Calculated properties

| crystal | symmetry | case | functional | computed band gap [eV] | lab value |
|---|---|---|---|---|---|
| Cu3PSe4 | Pmn21 | - | GW (G₀W₀@r²SCAN) | 0.9 | band gap = 1.35 eV (optical band gap) |
| Sr4V2O21Se6 | #43 | on the r2SCAN structure | G₀W₀@HSE06 | 5.4 | band gap = 2.66 eV (powder, UV-vis diffuse reflectance) |
| FeLuKS3 | #8 | - | hybrid DFT (HSE06) | 1.9 | - |
| chalcopyrite AgGaS2 | I-42d | on the r2SCAN structure | G₀W₀@PBE | 2.3 | band gap = 2.7 eV |
| CdCu2GeTe2Se2 | #5 | - | GW (G₀W₀@HSE06) | 1.0 | - |
| chalcopyrite InCuTe2 | - | - | GW (G₀W₀@r²SCAN) | 1.0 | band gap = 1.06 eV |
| CuC3NH4I | #2 | - | GW (G₀W₀@r²SCAN) | 2.7 | - |
| Cu9SbAs2S12 | #121 | - | GW (G₀W₀@HSE06) | 0.8 | - |
| Au3La3Sb4 | #220 | - | GW (G₀W₀@r²SCAN) | 0.9 | band gap = 0.15 eV (polycrystal, optical reflectivity) |
| CsCeSeF2 | Cmcm | - | hybrid DFT (HSE06) | 2.0 | - |
| Sr3Mg2 | R-3c | - | DFT (r2SCAN) | 0.0 | - |
| Rh2AsO6 | #136 | - | hybrid DFT (HSE06) | 0.6 | - |